## Mn2Te3 (R-3c), (0001)-plane biaxial strain: -0.8%
MACE-MPA-0 (machine-learned potential) results
mean atomic volume: 25.5 Å^3/atom

## SiGe (Imm2)
r²SCAN results
mean atomic volume: 21.4 Å^3/atom

## AlGaInP3 (P3m1)
revTPSS results
mean atomic volume: 22.2 Å^3/atom

## NiPd (P-6m2)
GGA-PBEsol results
mean atomic volume: 12.8 Å^3/atom

## rutile HfO2 (P4_2/mnm)
GGA-PBE results
mean atomic volume: 12.7 Å^3/atom
measured: HfO2 (P21/c): volume = 11.53 Å³/atom (diffraction)

## Ba4As3 (I-43d)
PET-OMat-S (machine-learned potential) results
mean atomic volume: 36.4 Å^3/atom

## InSc2YN4 (I-4m2)
PET-OMAD-S+D3(BJ) (machine-learned potential) results
mean atomic volume: 12.0 Å^3/atom

## Zn2CdP2 (P-42m), at a pressure of 5 GPa
GGA-PBEsol results
mean atomic volume: 18.3 Å^3/atom

## rock-salt GaP
MS2 results
mean atomic volume: 16.8 Å^3/atom
measured: GaP (F-43m): volume = 20.24 Å³/atom (diffraction)

## NiRhRu (I4mm)
PET-OMat-S (machine-learned potential) results
mean atomic volume: 13.0 Å^3/atom

## Cd4SeTe3 (I-42m)
Stillinger-Weber (force field) results
mean atomic volume: 32.3 Å^3/atom

## ScLaCrGa6 (F-43m)
PET-OMat-S (machine-learned potential) results
mean atomic volume: 19.0 Å^3/atom

## MoW4 (Fmmm), (100)-plane biaxial strain: -0.5%
PET-MAD-S 1.6 (machine-learned potential) results
mean atomic volume: 15.8 Å^3/atom

## Pt2FeMn (I-4m2), -1.5% [001] uniaxial strain
GGA-PBE results
mean atomic volume: 14.2 Å^3/atom

## Hg3S2Se (C2)
PBE+D4 results
mean atomic volume: 24.6 Å^3/atom

## Ru3W4Ta (P4/mmm)
PW91 results
mean atomic volume: 15.6 Å^3/atom